First-principles data

Task: estimate the r²SCAN result for L12 Pt3Al (remark: doubtful: it includes the strain energy of another functional's geometry).
Answer: formation energy -0.7 eV per atom
When Pt3Al (P4/mbm) is measured, the formation enthalpy is -280 kJ/mol (quoted from the de Boer 1988 and Pretorius 1991 compilations).

Task: estimate the r2SCAN+D4 result for InGa4AlP6 (No. 146).
Answer: formation energy -0.5 eV per atom

Task: estimate the PET-OMAD-S (machine-learned potential) result for GeBiSbTe4 (No. 119).
Answer: formation energy 0.0 eV per atom

Q: What does GGA-PBE give for GdInGa2O6 (No. 8)?
A: The formation energy is -2.1 eV per atom.

Q: What does PBE+U give for Gd3Cu6Ga2 (No. 229)?
A: The formation energy is -0.3 eV per atom.

Q: What does GGA-PBE give for RuAlN (No. 129)?
A: The formation energy is 0.3 eV per atom.

Task: estimate the MACE-MPA-0 (machine-learned potential) result for MnGe3Se3Te (No. 123) (remark: not the ground state).
Answer: formation energy -0.2 eV per atom

Task: estimate the vdW-DF result for In3GaTe4 (No. 97).
Answer: formation energy -0.4 eV per atom

Q: What does GGA-PBE give for LuScTa2O8 (No. 3)?
A: The formation energy is -3.3 eV per atom.

Task: estimate the SevenNet-l3i5 (machine-learned potential) result for GaAl3O6 (No. 148).
Answer: formation energy -2.6 eV per atom

Task: estimate the LDA result for ZnSnO2 (No. 99).
Answer: formation energy -1.3 eV per atom

Task: estimate the RPBE result for TaNbAl6 (No. 123) (remark: doubtful: it includes the strain energy of another functional's geometry).
Answer: formation energy -0.2 eV per atom

Task: estimate the LDA result for SbTaF8 (P2/m) (remark: doubtful: it includes the strain energy of another functional's geometry).
Answer: formation energy -2.9 eV per atom

Q: What does GGA-PBE give for TiP (No. 194) (remark: doubtful: it includes the strain energy of another functional's geometry)?
A: The formation energy is -1.1 eV per atom.
Experiment gives it a formation enthalpy of -283 kJ/mol (hexagonal, 298 K).

Task: estimate the PET-OMat-S (machine-learned potential) result for Fe9Pt2Ge (No. 65).
Answer: formation energy -0.1 eV per atom

Q: What does r²SCAN give for BiAlO3 (No. 99) (remark: doubtful: it includes the strain energy of another functional's geometry)?
A: The formation energy is -2.3 eV per atom.

Q: What does RPBE give for HfZrO4 (No. 11) (remark: doubtful: it includes the strain energy of another functional's geometry)?
A: The formation energy is -3.2 eV per atom.

Task: estimate the r²SCAN result for Ni7AuIn4 (No. 10).
Answer: formation energy -0.1 eV per atom

Task: estimate the PBE+U result for Li3Ni3SiO8 (P2/m).
Answer: formation energy -1.8 eV per atom

Q: What does GGA-PBEsol give for LuIr3B2 (No. 191)?
A: The formation energy is -0.7 eV per atom.

Q: What does LDA give for Sn2SSe3 (No. 164) (ordered P-3m1 structure with 12% unlike-atom pairs)?
A: The formation energy is -0.4 eV per atom.

Q: What does GGA-PBEsol give for HfTaNb2N4 (No. 187) (ordered P-6m2 structure with 20% unlike-atom pairs) (remark: doubtful: it includes the strain energy of another functional's geometry)?
A: The formation energy is -1.7 eV per atom.

Q: What does PET-OMat-S+D3(BJ) (machine-learned potential) give for HfSiC2 (No. 156)?
A: The formation energy is -0.1 eV per atom.

Task: estimate the GGA-PBEsol result for Sr2GaTaO6 (Fm-3m).
Answer: formation energy -2.9 eV per atom